Computed values

- (1 0 -1) V2Mn3C3 surface [C2/m]: r2SCAN workfunction 4.2 eV
- MnAuGe [F-43m]: r2SCAN net magnetic moment μ 1.4 μB/atom
- Co6Pd3C [Fmmm], double counting: fixed, bands: r2scan, kelvin: 600: r2SCAN+DMFT at 600 K with a fixed double counting share of the density of states projected onto magnetic ions at the poorer gap edge in dynamical mean-field theory (0 if there is no gap or a wide band sets it) 0.00 %
- Co3Ru4Al [Im-3m]: r2SCAN density 9.72 g/cm³, decomposition energy (negative if stable) 171 meV atom⁻¹, atomization energy per atom 5.38 eV per atom, density of states at the Fermi level 0.97 per eV per atom
- ZrMo2O7 [P21/c]: r2SCAN+rVV10 density 5.53 g/cm³, decomposition energy (negative if stable) 76 meV atom⁻¹, atomization energy per atom 6.35 eV per atom, density of states at the Fermi level 0.09 per eV per atom
- Bi4Te5 [P4/mmm]: r2SCAN+rVV10 ΔHf 0.0 eV per atom [lab value: Bi4Te5 (P-3m1): formation enthalpy = -149.2 kJ/mol (powder, 298 K, EMF of concentration cells)]
- Li3Mg2Ni2RuO8 [Cmm2]: r2SCAN+U ΔHf -2.0 eV per atom
- Sc2Si [Pmma]: r2SCAN density 3.20 g/cm³, decomposition energy (negative if stable) 35 meV atom⁻¹, atomization energy per atom 4.93 eV per atom, density of states at the Fermi level 0.57 per eV per atom
- Ag2FeO4 [Fddd]: r2SCAN V/N 13 Å³ per atom
- TiVN2 [C2/c]: r2SCAN bulk modulus 271 GPa
- MnO(OH)·H2O [P1]: r2SCAN+U density 3.21 g/cm³, decomposition energy (negative if stable) 124 meV atom⁻¹
- ScIr2 [Cmmm]: r2SCAN V/N 16 Å³ per atom [lab value: ScIr2 (Fd-3m): volume = 16.53 Å³/atom (diffraction)]
- CaZn2F6 [P-31m]: HSE06 calculated smallest direct band-gap energy Eg,dir 7.54 eV
- Y4TiF16 [P21]: r2SCAN+rVV10 ΔHf -4.3 eV per atom
- carbon dioxide (CO2) [P42/mnm]: HSE06 calculated smallest direct band-gap energy Eg,dir 8.80 eV
- Zr2Fe2Sn [P4/mbm]: r2SCAN V/N 18 Å³ per atom
- vanadium dioxyfluoride (VO2F) [Cc]: r2SCAN density 3.48 g/cm³, decomposition energy (negative if stable) 3 meV atom⁻¹, atomization energy per atom 5.45 eV per atom
- Ru2O2(SO4) [P21/c]: r2SCAN+U maximum local moment m_max 0.56 μ_B, saturation magnetisation μ_0M_s 0.00 T, ferromagnetic stabilization energy relative to the lowest competing magnetic order -39 meV per magnetic atom
- Cu8Cd2Fe4Sc2Sb2O21 [P1]: r2SCAN+U V/N 12 Å³ per atom
- nitronium nitrate (nitric anhydride): r2SCAN+rVV10 ΔHf -0.2 eV per atom [lab value: formation enthalpy = -43.1 kJ/mol (at 298 K)]
- CeY2Fe9 [R-3m]: r2SCAN magnetocrystalline anisotropy field from self-consistent r2SCAN calculations -1.8 T, magnetic hardness parameter κ (self-consistent r2SCAN) 0.00, upper bound on (BH)_max from self-consistent r2SCAN 0 kJ/m³, r2SCAN saturation magnetization μ_0M_s 1.13 T
- V12Al3C8 [P63/mcm]: r2SCAN density 5.28 g/cm³, decomposition energy (negative if stable) -12 meV atom⁻¹, atomization energy per atom 6.19 eV per atom, density of states at the Fermi level 0.45 per eV per atom
- Ga2Sn2O5 [P21]: r2SCAN+rVV10 ΔHf -1.8 eV per atom
- SrMo2O6 [P21/m]: r2SCAN V/N 15 Å³ per atom
- Ba3YInSb4 [C2]: r2SCAN ΔHf -1.1 eV per atom
- Pd6VSe2S6 [R3], double counting: fixed, bands: pbesol, kelvin: 600: PBEsol+DMFT at 600 K with a fixed double counting, paramagnetic paramagnetic DMFT band gap 0.0 eV, mass enhancement m*/m from DFT+DMFT 1.83, γ per formula unit (DMFT) 56.2 mJ/(mol K²), maximum persistent local magnetic moment along one axis in the paramagnetic state (DMFT) 1.20 μ_B, largest single-axis instantaneous local moment from dynamical mean-field theory 1.98 μ_B
- copper metasilicate (CuSiO3) [Pmma]: HSE06 ΔHf -2.0 eV per atom
- BiIn2O5 [P1]: r2SCAN+rVV10 ΔHf -1.6 eV per atom
- N3S3Cl3 [P21/m], scheme: MBD, parts: molecules: HSE06+MBD (on r2SCAN+D3's structures) MBD-corrected HSE06 lattice energy E_latt 56.8 kJ mol⁻¹
- Y2CrO6 [C2/c]: r2SCAN density 4.90 g/cm³, atomization energy per atom 6.20 eV per atom
- Mg4TiN4 [P-1]: r2SCAN bulk modulus 132 GPa
- SrGaO [C2/m]: r2SCAN density 5.07 g/cm³, decomposition energy (negative if stable) 88 meV atom⁻¹, atomization energy per atom 4.41 eV per atom, density of states at the Fermi level 0.10 per eV per atom